Simulation summary

When ZrV2N in Cmmm is calculated with PET-OMAD-S (machine-learned potential), the cell volume per atom is 13.0 Å^3/atom.
We ran MACE-MPA-0 (machine-learned potential) on CrTi3C2N2 in P3m1 and found that its elastic constant C44 is 69.28 GPa, its Poisson's ratio ν_H in the Hill approximation is 0.314, its speed of sound (longitudinal, polycrystalline) is 8.838 km/s, its isotropic aggregate V_S is 4.602 km/s and its θ_D^el is 717.8 K.
When RbNaIrF6 in P312 is calculated with vdW-DF2, the cell volume per atom is 19.1 Å^3/atom.
When Bi2S2Te in I4/mmm is calculated with PBEsol (remark: without LO-TO splitting), the highest optical phonon frequency at Γ is 287 cm^-1.
We ran SevenNet-l3i5 (machine-learned potential) on CuPdSn6 in R-3 (on the lattice of CuAuSn6) and found that its Hill-averaged shear modulus G_H is 6.39 GPa, its VRH-averaged elastic modulus E is 18.32 GPa, its elastic constant C11 is 60.10 GPa, its elastic constant C12 is 47.93 GPa, its elastic constant C13 is 41.34 GPa and its elastic constant C33 is 46.97 GPa.
We ran mBEEF on ordered W3Se0.5S1.5 in Amm2 (remark: doubtful: it includes the strain energy of another functional's geometry) and found that its formation energy per atom is 0.12 eV per atom.
We ran PBEsol on FeNi3 in I4/mmm and found that its D(E) averaged from about 0.2 eV below to about 0.2 eV above E_F is 0.827 states/eV per atom, its spin polarisation in the vicinity of the Fermi level is -61.65 % and its highest spin moment of any atom is 2.780 μB. Experimentally, FeNi3 (Pm-3m) has an ordered moment of 2.75 μB (for Fe, neutron diffraction).
We ran PBEsol+SOC on RbNdS2 in R-3m and found that its highest spin moment of any atom is 2.834 μB and its maximum absolute site-resolved orbital moment m_orb is 1.864 μB.
We ran r2SCAN on CsCl-type ZnZr and found that its D(E) averaged from about 0.2 eV below to about 0.2 eV above E_F is 0.233 states/eV per atom and its Fermi velocity averaged over the Fermi surface is 3.532 10⁵ m/s.
We ran HSE06+D3 on HfSe3 in P2_1/m (-1.5% uniaxial strain along [010]) and found that its maximum distance from Se to its first-shell neighbors is 2.858 Å and its mean ε_trans is 0.321 %.
We ran HSE06 on Pt5Co2Sn in I4/mmm (on the lattice of Ni5Co2Sn) and found that its total magnetic moment per atom is 0.56 μB per atom.
We ran r2SCAN on InGaAlTe4 in P-42_1m (P-4 order with 33% unlike pairs) (remark: doubtful: it includes the strain energy of another functional's geometry) and found that its formation energy per atom is -0.38 eV per atom.
When W2Mo2Se3Te5 in Cm is calculated with rev-vdW-DF2, the cell volume per atom is 23.5 Å^3/atom.
When WVSSe2Te in P3m1 (on the lattice of WMoSSe2Te) is calculated with r2SCAN+rVV10, the D(E) averaged from about 0.4 eV below to about 0.4 eV above E_F is 0.282 states/eV per atom, the spin polarisation in the vicinity of the Fermi level is 1.39 % and the highest spin moment of any atom is 1.173 μB.
We ran r2SCAN on CoNiSi2 in Pmc21 (-1% biaxial strain in the (001) plane) and found that its lattice parameter along the a axis is 3.086 Å, its lattice constant b is 5.717 Å, its unit-cell edge length c is 5.223 Å, its ρ_calc is 6.264 g/cm3, its average distance from each atom to its closest neighbor is 2.254 Å and its minimum distance from Si to its nearest neighbors is 2.240 Å.
We ran rMS-RPBEl on ZrIr7 in Fm-3m (+1% uniaxial strain along [110]) and found that its D(E) averaged from about 0.2 eV below to about 0.2 eV above E_F is 0.739 states/eV per atom.
When Ba3Sc2Cr2As2O5 in I4/mmm is calculated with PET-OMat-S (machine-learned potential), the cell volume per atom is 18.1 Å^3/atom.
We ran WC on orthorhombic CsPbBr3 in Pnma and found that its electron effective mass is 0.68 m_0.
We ran HSE06 on CoPtGeSi3 in R3m and found that its cell volume per atom is 14.5 Å^3/atom.
We ran PET-OMat-S (machine-learned potential) on Ir3Pd2 in I4/mmm and found that its formation energy per atom is 0.12 eV per atom.
When Nb4MnCrB4 in P4/m is calculated with HSE06, the cell volume per atom is 11.2 Å^3/atom.
When Ba2RuCoO6 in C2/m (on the lattice of Sr2RuCoO6) is calculated with HSE06 (remark: doubtful), the calculated band gap E_g is 1.25 eV.
When Mo4Se6TeS in P1 is calculated with r2SCAN+D3(BJ), the cell volume per atom is 21.6 Å^3/atom.
When In3GaSb4 in I-42m is calculated with HSE06, the calculated band gap E_g is 0.32 eV.